Simulation summary

SnS(0 1 0) slab (space group Pnma), 4.0 Å thick film by PBE → ionization potential 5.17 eV [experimental value: SnS (Pnma): ionisation energy 4.71 eV (single crystal, 300 K, XPS)]
Mo3Fe3Al2C2 (space group P-4m2) by PBE → lattice constant a 4.001 Å, lattice constant c 7.914 Å
GeBiSbTe4, two-dimensional crystal by PBE (remark: doubtful) → electron affinity 4.74 eV
Mg5Se2Te3 (space group C2/m), (100) surface, 18.3 Å film by rSCAN → calculated smallest direct gap 1.620 eV
AgP2BiS6, Si_{P} (site 1 of 2) in a sheet, site fraction 1/6 by PBEsol (remark: doubtful) → net spin moment of the cell 0.454 μB, largest spin moment on one atom 0.031 μB
Bi3SbS6, V_{S}^× (site 3 of 6) in a sheet, 30-site supercell by PBE0@PBE (remark: doubtful) → electron affinity 3.72 eV
zinc blende GaP(1 1 0) slab, 5.8 Å thick film by HSE06@PBE → ionization potential 5.81 eV [experimental value: ionisation energy 6.01 eV ((110) face)]
HfTi4Se10 (space group P-3m1), Sb substituting for Ti (site 2 of 2), 1 in 12 by PBE+D3(BJ) → lattice constant a 3.577 Å, lattice constant c 29.36 Å, mean distance from the doped site to its 6 nearest neighbours 2.730 Å, change in volume per atom 2.189 %